chalcopyrite CuInSe2, -0.75% biaxial strain in the (001) plane
functional: PBEsol
strain component in the direction normal to (001): 0.998 %

InScAlN3 (space group P3m1)
functional: PBEsol
electron effective mass: 0.25 m₀

PtNiSi (space group #216), at 5 GPa
functional: MACE-MPA-0 (machine-learned potential)
atomic volume: 14.4 Å³/atom

CsZnAs3O6 (space group #146)
functional: MACE-MPA-0 (machine-learned potential)
atomic volume: 21.0 Å³/atom

ScGe2SbTe5 (space group #156), -2.4% biaxial strain in the (0001) plane
functional: rev-vdW-DF2
remark: doubtful: the gap is so narrow that the bands may be inverted
electron effective mass: 0.55 m₀

Sr3AsSb (space group #221), at 0.5 GPa
functional: revTPSS
theoretical minimum direct band gap: 0.363 eV

InBTeF4 (space group #216)
functional: PET-MAD-S 1.6 (machine-learned potential)
remark: without LO-TO splitting
maximum zone-center phonon frequency (no LO-TO splitting): 1047 cm^-1

CdSnSe2 (space group #99)
functional: rev-vdW-DF2
atomic volume: 27.2 Å³/atom

La4CuInO8 (space group #12)
functional: LDA (VWN)
remark: doubtful: the gap is so narrow that the bands may be crossed or inverted
theoretical band gap: 0.14 eV

Hf3ZrO8 (space group Amm2)
functional: PBE
cell parameter a: 3.608 angstrom
cell parameter along the b axis: 7.213 angstrom
c-axis lattice parameter: 10.50 angstrom
density: 9.171 g cm⁻³
⟨d_NN⟩: 2.074 angstrom
shortest O–neighbor distance in the first coordination shell: 2.071 angstrom

BaPO3 (space group #14), +3% uniaxial strain along [100]
functional: PBE
m_h* (harmonic average over directions): 3.485 m₀
energy difference ΔE with respect to the unstrained lattice: 1.872 meV atom⁻¹
longitudinal stress in uniaxial tension (+) or compression (−): 1.232 GPa

NbMo (space group #65)
functional: r2SCAN
electronic density of states near the Fermi level (within about 0.2 eV): 0.607 states/eV per atom
mean carrier speed at the Fermi energy: 7.802 10⁵ m/s
ΔE (vs. P2/m phase): -13.82 meV atom⁻¹

Ti2VTa2C5 (space group #166), +0.75% biaxial strain in the (0001) plane
functional: PBEsol
atomic volume: 10.2 Å³/atom

ordered Sn0.5Ge0.5 (space group #166), -4.5% biaxial strain in the (11-20) plane
functional: r2SCAN
c-axis lattice parameter: 20.52 angstrom
density: 5.755 g cm⁻³
⟨d_NN⟩: 2.552 angstrom
shortest Ge–neighbor distance in the first coordination shell: 2.518 angstrom
longest Ge–X distance (X = first-shell neighbor): 2.592 angstrom
strain component in the direction normal to (11-20): 3.854 %

LiMg2Mn3O8 (space group #160)
functional: PBEsol
atomic volume: 9.8 Å³/atom

Ga3P2As (space group #119)
functional: PBEsol
θ_D from elastic constants: 394.6 K

zinc-blende HfC, +2.4% uniaxial strain along [111], other dimensions held
functional: PBEsol
theoretical minimum direct band gap: 0.216 eV

alpha-quartz-type BPO4
functional: MACE-MPA-0 (machine-learned potential)
atomic volume: 10.0 Å³/atom
lab value: volume 9.48 Å³/atom (diffraction)

ordered Rb0.4K0.6Cl (space group #12), +2.4% biaxial strain in the (010) plane
functional: WC
electron effective mass: 0.39 m₀

ordered InAs0.5Sb0.5 (space group #156), +3% biaxial strain in the (0001) plane, other dimensions held
functional: SevenNet-l3i5 (machine-learned potential)
lowest optical-branch frequency at the BZ center (negative for an imaginary mode): 41.45 cm^-1

ordered LiInS0.5Se1.5 (space group #5)
functional: MACE-MPA-0 (machine-learned potential)
lowest optical-branch frequency at the BZ center (negative for an imaginary mode): 65.55 cm^-1

ordered CdS0.25Se0.5Te0.25 (space group #8)
functional: Stillinger-Weber (force field)
lowest optical-branch frequency at the BZ center (negative for an imaginary mode): 67.22 cm^-1

HfO2 (space group #29), +1% biaxial strain in the (001) plane
functional: PBE
electron effective mass: 1.92 m₀

Sn3PbS2Se2, nanosheet, +1.5% biaxial strain in its plane
functional: optB88-vdW
remark: doubtful
electron affinity (EA): 3.38 eV